crystal; space group; case; observed; functional; remark; result
Na1 O3 Rb1 V1; Cmcm, orthorhombic; -; -; PBE+U; -; formation energy -2.3 eV per atom
double perovskite MgLa2TiO6; -; biaxial ε∥ = +3%, (001) plane; unstrained MgLa2TiO6 (P21/c): volume = 12.10 Å³/atom (diffraction); PET-MAD-S 1.6 (machine-learned potential); -; volume 13 Å³ per atom
B1 C2 N1; Pmm2, orthorhombic; -; -; revPBE; -; formation energy -0.2 eV per atom
ordered W0.5Mo0.5O3; -; 2D form, both in-plane lattice constants changed by +1.5%; -; HSE06; doubtful; electron affinity 7.9 eV
In1 Na5 S2 Se2; P2_1, monoclinic; +0.5% axial strain in the [001] direction; -; PET-MAD-S 1.6 (machine-learned potential); -; "energy relative to the unstrained cell 0.038 meV/atom; uniaxial stress, positive in tension 0.102 GPa"
In1 Si1; I-4m2, tetragonal; at 2 GPa; -; PBEsol; -; "density of states within about 0.2 eV of the Fermi level 0.460 states/eV per atom; mean Fermi velocity 10.58 10⁵ m/s"
ordered Ba0.5Ca0.5NbO3; P4/mmm, tetragonal; -; -; PBEsol; without LO-TO splitting; highest zone-center phonon 689 cm⁻¹
ordered Mo0.5W0.5Te2; P-6m2, hexagonal; -; -; SCAN; doubtful: it includes the strain energy of another functional's geometry; formation energy -0.1 eV per atom
Mn1 O3 Rb4; P-1, triclinic; -; -; PBE+U; -; largest spin moment on one atom 4.430 μB
4H-GeC; P63mc; started as P63mc (form 2); -; GFN1-xTB (tight binding); -; calculated band gap 3.0 eV
Ba2 Ca1 O9 Ti3; Cmmm, orthorhombic; -; -; PBEsol; without LO-TO splitting; highest zone-center phonon 773 cm⁻¹
Mo1 S1 Se1; -; 2D form; -; SCAN; doubtful; ionization energy 6.3 eV